| compound | space group | system | functional | result | experiment |
|---|---|---|---|---|---|
| PtV2Ge4 | #166 | in the unit cell of PtNi2Ge4 | GGA-PBEsol | density of states within about 0.2 eV of the Fermi level 0.926 states/eV per atom; spin polarisation near the Fermi level 27.15 %; largest spin moment on one atom 1.435 μB | - |
| MnNi5 | P-62m | - | r2SCAN meta-GGA | density of states within about 0.2 eV of the Fermi level 0.956 states/eV per atom; spin polarisation near the Fermi level -68.91 %; largest spin moment on one atom 3.601 μB | - |
| W5Rh | #123 | - | GGA-PBEsol | density of states within about 0.2 eV of the Fermi level 1.051 states/eV per atom; shear modulus (Hill average) 98.27 GPa; Young's modulus (Hill average) 266.6 GPa; elastic constant C11 418.2 GPa; elastic constant C12 259.2 GPa; elastic constant C13 263.1 GPa | - |
| Zr3AlO | #63 | biaxial ε∥ = +1%, (001) plane | GGA-PBEsol | density of states within about 0.2 eV of the Fermi level 0.565 states/eV per atom; energy relative to the unstrained cell 2.556 meV/atom; mean in-plane stress, positive in tension 2.462 GPa | - |
| V4Mo3Co | P4/mmm | - | WC | density of states within about 0.2 eV of the Fermi level 0.928 states/eV per atom; spin polarisation near the Fermi level 19.05 %; largest spin moment on one atom 0.857 μB | - |
| Ca2Pt2Ga | #71 | - | HISS+SOC | density of states within about 0.2 eV of the Fermi level 0.295 states/eV per atom | - |
| Ti2Ru | #164 | - | GGA-PBEsol | density of states within about 0.2 eV of the Fermi level 1.051 states/eV per atom; spin polarisation near the Fermi level -1.90 %; shear modulus (Hill average) 62.41 GPa; Young's modulus (Hill average) 168.0 GPa; elastic constant C11 262.6 GPa; elastic constant C12 144.1 GPa | - |
| Heusler MnFe2Si | - | +3% (001) biaxial strain, out-of-plane dimension fixed | MS-B86bl | density of states within about 0.2 eV of the Fermi level 0.571 states/eV per atom; mean Fermi velocity 1.746 10⁵ m/s; spin polarisation near the Fermi level 99.21 %; largest spin moment on one atom 2.726 μB; mean in-plane stress, positive in tension 12.54 GPa | - |
| Ta3Ni2 | I4/mmm | - | HSE06 hybrid DFT | density of states within about 0.2 eV of the Fermi level 0.570 states/eV per atom | - |
| Cs2CrClBr5 | #107 | biaxial ε∥ = +1.2%, (001) plane | AM05 | density of states within about 0.2 eV of the Fermi level 1.050 states/eV per atom; spin polarisation near the Fermi level 73.53 %; largest spin moment on one atom 2.417 μB | - |
| KCl2 | #225 | - | r2SCAN meta-GGA | density of states within about 0.2 eV of the Fermi level 2.385 states/eV per atom; mean Fermi velocity 1.762 10⁵ m/s | - |
| L12 Fe3Ga | #221 | - | HSE06 hybrid DFT | density of states within about 0.2 eV of the Fermi level 0.351 states/eV per atom; spin polarisation near the Fermi level -31.54 %; largest spin moment on one atom 2.827 μB | Fe3Ga (Fm-3m): ordered moment = 1.7 μB (for Fe) |